Ag3Au5 (#139) by SevenNet-l3i5 (machine-learned potential) => softest optical mode frequency at q = 0 (negative if unstable) 54.52 cm^-1
Hf2SeSCl4 (P4/mmm) by PET-MAD-S 1.6 (machine-learned potential) => bulk elastic modulus 58 GPa
HfSnO4 (#65) by DFT-PBEsol => εs 16.9
cubic perovskite BaFeO3, spins ferromagnetic by DFT-r2SCAN => formation energy from the elements -2.22 eV atom⁻¹
ZnCu2 (#139), on the lattice of MgCu2 by DFT-PBEsol (remark: doubtful) => average Fermi velocity 11.27 10⁵ m/s
VNbMo2O10 (#99) by DFT-PBEsol => magnetic moment 0.02 μB per atom
LiNbO3 (#14), +3% uniaxial strain along [010], other dimensions held by DFT-PBEsol => strain energy 5.044 meV/atom, σ_uniaxial (tensile > 0) 4.661 GPa
PtCuAl4 (#65) by DFT-r2SCAN => density of states within about 0.2 eV of the Fermi energy 0.310 states/eV per atom
TiSi3O8 (#156), +2.4% uniaxial strain along [1-100] by DFT-HSE06 => calculated Eg (direct) 6.157 eV
ordered GaAs0.5Sb0.5 (#156), on the lattice of In2AsSb by DFT-PBEsol => softest optical mode frequency at q = 0 (negative if unstable) 50.80 cm^-1
Fe2Sb (#129) by rSCAN (remark: not the ground state) => magnetic moment 0.00 μB per atom
Cu2MnGeS4 (#31), +4.5% shear strain between [001] and [100] by SevenNet-l3i5 (machine-learned potential) => strain energy 2.357 meV/atom, stress in shear 0.872 GPa
Ag2Cu3AuSn2 (Pm), +1% biaxial strain in the (001) plane by revPBE => density of states within about 0.2 eV of the Fermi energy 0.270 states/eV per atom
β-tin-type InSb (#119), +0.8% biaxial strain in the (001) plane by PBE+D3(BJ) (remark: doubtful) => strain energy 1.346 meV/atom
ordered Hf0.25Zr0.25Ti0.5O2 (#115) by DFT-PBE => calculated Eg 2.43 eV
Li4CoTeO6 (C2) by PBE+U => volume 9.6 Å³/atom
V2RhO5 (Cmcm) by PBE+U => largest local magnetic moment (spin contribution) 1.720 μB
zinc-blende GaBi, +0.8% uniaxial strain along [001] by DFT-PBEsol => strain energy 0.219 meV/atom, σ_uniaxial (tensile > 0) 0.291 GPa
ordered PbS0.75Se0.125Te0.125 (#166), -0.5% uniaxial strain along [0001] by SCAN => calculated Eg 0.60 eV
KCu4Se3 (P4/mmm), +2.4% uniaxial strain along [100], other dimensions held by MACE-MPA-0 (machine-learned potential) => strain energy 2.028 meV/atom, σ_uniaxial (tensile > 0) 1.310 GPa
SiGe15 (P3m1) by GFN1-xTB (tight binding) => volume 24.2 Å³/atom
RuPtPdNi (Pmmm), +1.5% shear strain between [001] and [010] by DFT (LDA) (remark: doubtful) => average Fermi velocity 3.101 10⁵ m/s
YSc2GaN4 (#139) by DFT-PBEsol => formation energy from the elements -1.45 eV atom⁻¹
NaCl-type InTe, -1% biaxial strain in the (001) plane by SevenNet-0 (machine-learned potential) => softest optical mode frequency at q = 0 (negative if unstable) 43.49 cm^-1
ordered In0.4Ga0.6P0.4As0.6 (#44) by DFT (LDA) (remark: doubtful: the gap is so narrow that the bands may be inverted) => direction-averaged hole mass mh (harmonic mean) 0.055 m_e
CdPbPF (#187), on the lattice of CdHgPF by DFT (LDA) => avg. NN distance rNN 2.452 angstrom, average Pb-site bond length (5 nearest neighbors) 2.512 angstrom
HfTaGeO6 (#44), at 10 GPa by DFT-r2SCAN => volume 9.8 Å³/atom
SrPbAl4Te8 (#89) by DFT-PBEsol => CBM effective mass 0.27 m_e
TaWS4 (#8) by DFT-PBE (remark: doubtful: the average over energy may be far from the value at the Fermi level itself, and can even change the other way) => density of states within about 0.4 eV of the Fermi energy 0.318 states/eV per atom
Hf2SC MAX phase (#194) by DFT-PBEsol => formation energy from the elements -1.45 eV atom⁻¹
ordered Cd0.5Zn0.5Se0.5S0.5 (#25), -3% biaxial strain in the (001) plane, other dimensions held by PBE0+D4 => calculated Eg (direct) 2.698 eV; vs lab value: Cd0.5Zn0.5Se0.5S0.5 (wurtzite, P63mc): band gap = 2.45 eV (film, 300 K, optical transmission)
ZnNiTe2 (P-3m1) by DFT (LDA) => density of states within about 0.2 eV of the Fermi energy 0.581 states/eV per atom, average Fermi velocity 6.133 10⁵ m/s